We ran DFT-r2SCAN on antiperovskite Gd3AlC (biaxial ε_∥ = +0.5%, (001) plane) and found that its total magnetic moment per atom is 4.25 μB per atom.
We ran DFT-PBEsol on ferrous chloride (R-3m) (+1.5% biaxial strain in (0001), no Poisson relaxation) and found that its total magnetic moment per atom is 1.33 μB per atom. As measured, unstrained FeCl2 (R-3m) has a saturation moment per atom of 1.467 μB (single crystal, in a saturating field, 4.2 K, saturation magnetisation above the metamagnetic transition).
We ran DFT-PBEsol on Ba3Ru2O7 (I4/mmm) (remark: doubtful) and found that its total magnetic moment per atom is 0.30 μB per atom.
We ran DFT-PBE on FeIrP (Amm2) (biaxial ε_∥ = -2%, (001) plane) and found that its total magnetic moment per atom is 0.68 μB per atom.
When NiPt (R-3m) is calculated with DFT-PBEsol, the total magnetic moment per atom is 0.50 μB per atom. Measurements on NiPt (disordered, Fm-3m) find a saturation moment per atom of 0.25 μB (disordered, vibrating sample magnetometer).
We ran DFT-PBEsol on FeCo2Sn3 (Cmmm) (+0.5% [100] uniaxial strain) and found that its total magnetic moment per atom is 0.27 μB per atom.
When Fe2ScIn3S8 (R-3m) is calculated with DFT-PBE, the total magnetic moment per atom is 0.57 μB per atom.
When WVS4 (P-6m2) is calculated with DFT-r2SCAN, the total magnetic moment per atom is 0.15 μB per atom.
We ran r2SCAN+rVV10 on C1b NiMnSb and found that its total magnetic moment per atom is 1.35 μB per atom. When it is measured, the saturation moment per atom is 1.33 μB (C1_b half-Heusler).
We ran r2SCAN0 on NaGdO2 (I41/amd) (biaxial ε_∥ = +3%, (001) plane) and found that its total magnetic moment per atom is 1.75 μB per atom.
When Ba2LaNi3O7 (Pmmm) is calculated with r2SCAN+rVV10, the total magnetic moment per atom is 0.29 μB per atom.
We ran DFT-PBEsol on TiV2NbO8 (C2/m) and found that its total magnetic moment per atom is 0.25 μB per atom.
We ran WC on GdRu2Ge2 (I4/mmm) (+1% biaxial strain in the (001) plane) and found that its total magnetic moment per atom is 1.44 μB per atom. In the lab, unstrained GdRu2Ge2 (I4/mmm) shows a saturation moment per atom of 1.4 μB (in a saturating field, 2 K, vibrating-sample magnetometry).
When MgGd2Pd2 (P4/mbm) is calculated with PBE+U, the total magnetic moment per atom is 2.98 μB per atom.
We ran PW91 on cubic lanthanum ferrite (7.5 GPa) (remark: doubtful) and found that its total magnetic moment per atom is 0.53 μB per atom. Experimentally, LaFeO3 (orthorhombic perovskite, Pnma) at ambient pressure has a saturation moment per atom of 0.0088 μB (single crystal, in a saturating field, weak ferromagnetic moment of canted antiferromagnet).
We ran DFT-r2SCAN on SrInCrF6 (P-31c) and found that its total magnetic moment per atom is 0.33 μB per atom.
When Fe3Co5B4 (Amm2) (+1% uniaxial strain along [010]) is calculated with DFT-PBE, the total magnetic moment per atom is 0.91 μB per atom.
When CoNiGeO4 (C2/m) is calculated with PBE+U, the total magnetic moment per atom is 0.00 μB per atom.
We ran DFT-PBEsol on AlFeCo2 (P4/mmm) (on the lattice of BeFeCo2) and found that its total magnetic moment per atom is 1.11 μB per atom. Measurements on unstrained AlFeCo2 (Heusler, Fm-3m) find a saturation moment per atom of 1.24 μB.
When Mn3WP2As2 (Pm) (biaxial ε_∥ = +2.4%, (001) plane) is calculated with DFT-PBEsol, the total magnetic moment per atom is 0.71 μB per atom.
We ran DFT-PBEsol on Mn3Cu3ZnAl5 (P4mm) (+1.6% [100] uniaxial strain) and found that its total magnetic moment per atom is 0.53 μB per atom.
When C1b MnPtSb is calculated with DFT-PBE, the total magnetic moment per atom is 1.36 μB per atom. Measurements on MnPtSb (F-43m) find a saturation moment per atom of 1.38 μB (C1b).
When NbZr2TiO8 (P-4m2) is calculated with DFT-PBEsol, the total magnetic moment per atom is 0.03 μB per atom.
When a sheet of HfZrVSe6 is calculated with DFT-HSE06 (remark: doubtful: the k-mesh, or the interpolation on it, may be too coarse), the total magnetic moment per atom is 0.16 μB per atom.